Calculated properties

With vdW-DF-C09, we obtain for ordered HfS1.5Se0.5 (P3m1, No. 156) a computed energy gap of 0.00 eV.
With GFN1-xTB (tight binding), we obtain for Si11 Sn1 (P3m1, No. 156) (remark: doubtful: the gap is so narrow that the bands may be crossed or inverted) a computed energy gap of 0.13 eV.
Calculations on ordered Mg0.5Zn0.5Te (P3m1, No. 156) with LDA yield a computed energy gap of 1.40 eV.
With PBE0@PBE, we obtain for AgBiI4 (silver tetraiodobismuthate) (Imma, No. 74) (+3% shear deformation between [100] and [001]) a computed energy gap of 2.68 eV. Experimentally, unstrained AgBiI4 (rudorffite, hexagonal setting, R-3m) has a band gap of 1.72 eV (powder, UV-vis diffuse reflectance).
Calculations on O6 Sn1 Sr2 Zr1 (P4/m, No. 83) ((110) in-plane biaxial strain of +0.5%) with GLLB-SC yield a computed energy gap of 5.97 eV.
With HSE06@PBE, we obtain for ZrS2 (zirconium disulphide) (Pca21, No. 29) (external pressure of 7.5 GPa) a computed energy gap of 1.79 eV. Measurements on ZrS2 (P-3m1) at ambient pressure find a band gap of 1.82 eV.
With r2SCAN+D3(BJ), we obtain for alpha-Bi2SeO5 a computed energy gap of 3.18 eV.
With PBE0@PBE, we obtain for Sr2AlNbO6 (strontium aluminum niobate) (P4/mmm, No. 123) ((001) in-plane biaxial strain of -0.8%) a computed energy gap of 3.18 eV.
With LDA+U, we obtain for anatase titanium(IV) oxide ((100) in-plane biaxial strain of +1.6%) a computed energy gap of 2.38 eV. Experimentally, unstrained TiO2 (anatase, I41/amd) has a band gap of 3.2 eV (bulk).
Calculations on Al1 Cd1 In1 O4 (R3m, No. 160) (external pressure of 7.5 GPa) with PBE yield a computed energy gap of 1.23 eV.
Calculations on Mn1 Mo1 (Cmmm, No. 65) with PBE yield a computed energy gap of 0.00 eV.
With PBEsol, we obtain for CuSn3O4 (Pmm2) (on the lattice of CdSn3O4) a computed energy gap of 0.00 eV.